First-principles data

Compound & Space group & Case & experiment & Method & Remark & Result \\
\hline
LiPd3 & Pm-3m & - & - & PBEsol & - & density of states N(E) averaged over approximately EF ± 0.2 eV 0.906 states/eV per atom; mean carrier speed at the Fermi energy 3.251 10⁵ m/s; directionally averaged bare plasma frequency 5.546 eV; (ρλ)_avg over directions 7.412 10⁻¹⁶ Ω m² \\
LaCrGe3 & P63/mmc & -1.5% biaxial strain in the (10-10) plane & unstrained LaCrGe3 (hexagonal BaNiO3-type, P63/mmc): ordered moment = 1.25 μB (for Cr) & PBEsol & - & density of states N(E) averaged over approximately EF ± 0.2 eV 0.343 states/eV per atom; spin polarisation near the Fermi level -50.25 %; highest spin moment of any atom 1.268 μB; strain energy Es 6.134 meV/atom; average of the two in-plane principal stresses (tension taken as positive) -3.620 GPa \\
BiNb2S4Sb & P-3m1 & - & - & SCAN & - & density of states N(E) averaged over approximately EF ± 0.2 eV 0.216 states/eV per atom \\
GePt6Si2 & P-6 & - & - & r2SCAN & - & density of states N(E) averaged over approximately EF ± 0.2 eV 0.190 states/eV per atom \\
WAl & Cmcm & - & - & optB86b-vdW & - & density of states N(E) averaged over approximately EF ± 0.2 eV 0.620 states/eV per atom; mean carrier speed at the Fermi energy 3.926 10⁵ m/s \\
fluorite-type CoSi2 & Fm-3m & +1.6% biaxial strain in the (001) plane & - & rev-vdW-DF2 & - & density of states N(E) averaged over approximately EF ± 0.2 eV 0.360 states/eV per atom; mean carrier speed at the Fermi energy 7.132 10⁵ m/s; strain energy Es 4.284 meV/atom; average of the two in-plane principal stresses (tension taken as positive) 3.333 GPa \\
Ga4Ru3 & C2/m & -1% biaxial strain in the (100) plane & - & PBEsol & - & density of states N(E) averaged over approximately EF ± 0.2 eV 0.747 states/eV per atom; strain energy Es 1.275 meV/atom; average of the two in-plane principal stresses (tension taken as positive) -1.346 GPa \\
BaRh2Ge2 & I4/mmm & - & - & r2SCAN & - & density of states N(E) averaged over approximately EF ± 0.2 eV 0.253 states/eV per atom \\
AlPd & Pnma & - & - & PBEsol & doubtful: it relaxed to a cell whose proportions differ from the given one's by over 8% & density of states N(E) averaged over approximately EF ± 0.2 eV 0.304 states/eV per atom \\
hexagonal NiS & - & - & - & LDA & - & density of states N(E) averaged over approximately EF ± 0.2 eV 0.585 states/eV per atom; mean carrier speed at the Fermi energy 3.747 10⁵ m/s \\
Al2CHf4N & P-3m1 & - & - & PBE & - & density of states N(E) averaged over approximately EF ± 0.2 eV 0.332 states/eV per atom \\
MoSSe & - & freestanding sheet, on the lattice of GeSSe & - & PW91 & doubtful & density of states N(E) averaged over approximately EF ± 0.2 eV 0.454 states/eV per atom \\
HfN4NbZr2 & Cmmm & +2.25% biaxial strain in the (001) plane, other dimensions held & - & PBEsol & - & density of states N(E) averaged over approximately EF ± 0.2 eV 0.375 states/eV per atom; strain energy Es 22.34 meV/atom; average of the two in-plane principal stresses (tension taken as positive) 13.60 GPa \\
Co2Fe3Ni & P4/mmm & -3.6% biaxial strain in the (001) plane, other dimensions held & - & r2SCAN & - & density of states N(E) averaged over approximately EF ± 0.2 eV 0.815 states/eV per atom; spin polarisation near the Fermi level -66.55 %; highest spin moment of any atom 2.902 μB \\
IrNi2PtSi4 & Pm & -2% biaxial strain in the (100) plane & - & PBE & - & density of states N(E) averaged over approximately EF ± 0.2 eV 0.266 states/eV per atom; strain energy Es 9.473 meV/atom; average of the two in-plane principal stresses (tension taken as positive) -5.633 GPa \\
Mo2ScV & P2/m & +1.5% biaxial strain in the (010) plane & - & optB88-vdW & - & density of states N(E) averaged over approximately EF ± 0.2 eV 1.007 states/eV per atom; mean carrier speed at the Fermi energy 3.787 10⁵ m/s \\
As3BiGa4 & Pmm2 & +0.75% biaxial strain in the (001) plane & - & LAK & - & density of states N(E) averaged over approximately EF ± 0.2 eV 0.005 states/eV per atom \\
NbSi2C2Sn & P3m1 & - & - & PBE & - & density of states N(E) averaged over approximately EF ± 0.2 eV 0.688 states/eV per atom \\
PtS4V & P2/m & - & - & LDA & - & density of states N(E) averaged over approximately EF ± 0.2 eV 0.440 states/eV per atom; spin polarisation near the Fermi level 72.02 %; highest spin moment of any atom 1.008 μB \\
Sc4Ru2InAl & Pmmm & - & - & PW91 & - & density of states N(E) averaged over approximately EF ± 0.2 eV 0.371 states/eV per atom \\
Re2ScTaV2 & Imm2 & at 4 GPa & - & rSCAN & - & density of states N(E) averaged over approximately EF ± 0.2 eV 0.388 states/eV per atom \\
FeNi & R-3m & - & Fe0.5Ni0.5 (alloy, Fm-3m): ordered moment = 2.6 μB (for Fe, neutron diffraction and magnetometry) & PBEsol & - & density of states N(E) averaged over approximately EF ± 0.2 eV 0.914 states/eV per atom; mean carrier speed at the Fermi energy 3.457 10⁵ m/s; spin polarisation near the Fermi level -45.16 %; highest spin moment of any atom 2.382 μB \\
Al5CoCu & Cm & +2.4% uniaxial strain along [010], other dimensions held & - & PBEsol & - & density of states N(E) averaged over approximately EF ± 0.2 eV 0.396 states/eV per atom; strain energy Es 5.486 meV/atom; uniaxial stress (+ tensile, − compressive) 4.988 GPa \\
N3TaWZr & P3m1 & - & - & r2SCAN & - & density of states N(E) averaged over approximately EF ± 0.2 eV 0.432 states/eV per atom \\
GeSi3Sn2 & Imm2 & +3% uniaxial strain along [010], other dimensions held & - & PW91+SOC & - & density of states N(E) averaged over approximately EF ± 0.2 eV 0.111 states/eV per atom \\
V3S4Se2 & P-3m1 & +1.5% uniaxial strain along [11-20] & - & PBE+D2 & - & density of states N(E) averaged over approximately EF ± 0.2 eV 0.746 states/eV per atom; spin polarisation near the Fermi level 0.63 %; highest spin moment of any atom 0.265 μB \\
NaIn2 & I4/mmm & - & - & PW91 & - & density of states N(E) averaged over approximately EF ± 0.2 eV 0.329 states/eV per atom; mean carrier speed at the Fermi energy 9.151 10⁵ m/s \\
TaMo2CN2 & P-6m2 & - & - & rSCAN & - & density of states N(E) averaged over approximately EF ± 0.2 eV 0.292 states/eV per atom \\
CGeSi2 & Cm & at 8 GPa & - & PBEsol & - & density of states N(E) averaged over approximately EF ± 0.2 eV 0.163 states/eV per atom \\
AlCNbTi & P-3m1 & +1.5% biaxial strain in the (0001) plane & - & LDA & - & density of states N(E) averaged over approximately EF ± 0.2 eV 0.327 states/eV per atom \\
CuO3Zn2 & P3m1 & - & - & r2SCAN & - & density of states N(E) averaged over approximately EF ± 0.2 eV 0.486 states/eV per atom \\
Sb2SC & P63/mmc & - & - & LDA & - & density of states N(E) averaged over approximately EF ± 0.2 eV 0.246 states/eV per atom \\